Computed values

[PET-OMat-S (machine-learned potential)] SrNiCuGa (R3m) (remark: without LO-TO splitting): highest optical phonon frequency at Γ = 235 cm^-1
[HISS] scheelite calcium wolframate, under +3.38% shear between [110] and [001] (remark: without LO-TO splitting): highest optical phonon frequency at Γ = 979 cm^-1; vs observed: unstrained CaWO4 (I41/a): highest zone-centre phonon 910 cm⁻¹ (spontaneous Raman)
[r²SCAN] BrFrI₂K₂ (Cm), in the FrRb₂I₂Br lattice (remark: without LO-TO splitting): highest optical phonon frequency at Γ = 120 cm^-1
[PBEsol] AgAuCl₆ (R-3), (0001) plane strained biaxially by -1% (remark: without LO-TO splitting): highest optical phonon frequency at Γ = 308 cm^-1
[PET-OMat-S (machine-learned potential)] CdZnHg2STe3 (Amm2), -2.4% biaxial strain in the (001) plane, other dimensions held (remark: without LO-TO splitting): highest optical phonon frequency at Γ = 235 cm^-1
[PBEsol] A-gadolinium(III) oxide, under +2.25% shear between [1-100] and [0001] (remark: without LO-TO splitting): highest optical phonon frequency at Γ = 476 cm^-1; vs observed: unstrained Gd2O3 (Ia-3): highest zone-centre phonon 569 cm⁻¹ (powder, Raman)
[r2SCAN+D3(BJ)] skippenite (Bi2Se2Te) (R-3m) (remark: without LO-TO splitting): highest optical phonon frequency at Γ = 172 cm^-1; vs observed: highest zone-centre phonon 159 cm⁻¹ (rhombohedral tetradymite-type, 300 K, polarised micro-Raman)
[SevenNet-0 (machine-learned potential)] CuPd₂Pt (P4/mmm), in the Pd₂PtAu lattice (remark: without LO-TO splitting): highest optical phonon frequency at Γ = 118 cm^-1
[rVV10] GeMg₂O₄Zn (Pmm2), in the Mg₂SnZnO₄ lattice (remark: without LO-TO splitting): highest optical phonon frequency at Γ = 543 cm^-1
[PBEsol] BaLa₂Zn₂ (Cmmm) (remark: without LO-TO splitting): highest optical phonon frequency at Γ = 186 cm^-1
[PET-MAD-S 1.6 (machine-learned potential)] Mo₂N₃V (R32) (remark: without LO-TO splitting): highest optical phonon frequency at Γ = 551 cm^-1
[PBEsol] Al₄As₈Ga₃In (R3m) (remark: without LO-TO splitting): highest optical phonon frequency at Γ = 377 cm^-1
[rVV10] C2N2 (Pbca), at 1 GPa (remark: without LO-TO splitting): highest optical phonon frequency at Γ = 2319 cm^-1; vs observed: C2N2 (Pbca) at ambient pressure: highest zone-centre phonon 2340 cm⁻¹ (20 K, Raman spectroscopy)
[PBEsol] AgAlS₄Sn (I-4) (remark: without LO-TO splitting): highest optical phonon frequency at Γ = 440 cm^-1
[PBEsol] InSbSn (F-43m) (remark: without LO-TO splitting): highest optical phonon frequency at Γ = 89 cm^-1
[HSE06+D3(BJ)] ClFISc (R3m) (remark: without LO-TO splitting): highest optical phonon frequency at Γ = 357 cm^-1